Computed values

* tetragonal Fe6AlSnC2 (space group P4/mmm), P4/mmm atomic arrangement with 33% mixed pairs: PBEsol (remark: doubtful) density of states within about 0.4 eV of the Fermi level 1.012 states/eV per atom, spin polarisation near the Fermi level -18.35 %, largest spin moment on one atom 0.930 μB, energy relative to the Fm-3m order -8.328 meV/atom
* NbSnSe4, sheet: r2SCAN calculated band gap 0.0 eV
* rhombohedral Ba2Rh2Zn (space group R-3m), (10-10)-plane biaxial strain: +1.6%: mBEEF volume 34 Å³/atom
* trigonal Pb2In2S3Po2 (space group P-3m1), (0001)-plane biaxial strain: +0.8%: rVV10 density of states within about 0.2 eV of the Fermi level 0.196 states/eV per atom
* RuCoNi2 (space group Imm2), +1.5% uniaxial strain along [001]: OFR2 density of states within about 0.2 eV of the Fermi level 1.212 states/eV per atom, mean Fermi velocity 2.493 10⁵ m/s, spin polarisation near the Fermi level -22.98 %, largest spin moment on one atom 1.676 μB
* tetragonal Hg2MgTe3 (space group I4/mmm): PBEsol lowest optical phonon at the zone centre (negative if imaginary) 22.56 cm⁻¹
* trigonal ZrNbInC (space group P-3m1): MACE-MPA-0 (machine-learned potential) lowest optical phonon at the zone centre (negative if imaginary) 62.29 cm⁻¹
* cubic TaCo2 (space group Fd-3m), (001)-plane biaxial strain: +0.75%: r2SCAN net moment 1.0 μB/atom
* tetragonal Ti3Ag2Al (space group P4/mmm): PET-OMat-S (machine-learned potential) elastic constant C44 71.91 GPa, Poisson's ratio (Hill average) 0.317, longitudinal speed of sound in a polycrystal 5.076 km/s, transverse speed of sound in a polycrystal 2.627 km/s, elastic Debye temperature 341.6 K
* CsAlS2 (space group R-3m): r²SCAN0 calculated smallest direct gap 4.428 eV
* tetragonal Pt4Ag3Sn (space group I4/mmm): MACE-MPA-0 (machine-learned potential) volume 17 Å³/atom
* tetragonal Rb2AgHoF6 (space group I4/m), with the lattice vectors of Rb2NaHoF6: PBEsol largest spin moment on one atom 3.819 μB
* Bi2Te3-type indium(III) telluride (space group R-3m), external pressure of 1 GPa: rVV10 volume 31 Å³/atom; vs measured: In2Te3 (F-43m) at ambient pressure: volume 35.18 Å³/atom (diffraction)
* tetragonal ordered BaAg2In1.5Ga0.5 (space group P-4m2), +0.5% uniaxial strain parallel to [110]: r2SCAN lattice constant a 4.807 Å, lattice constant c 11.37 Å, density 7.081 g/cm³, mean distance to the nearest neighbour 2.965 Å, shortest distance from Ba to its first shell of neighbours 3.654 Å, longest distance from Ba to its first shell of neighbours 3.758 Å
* tetragonal GeSeS (space group P4/mbm): mBEEF volume 21 Å³/atom
* SrAu2S2 (space group P-3m1): r2SCAN energy of formation -0.8 eV/atom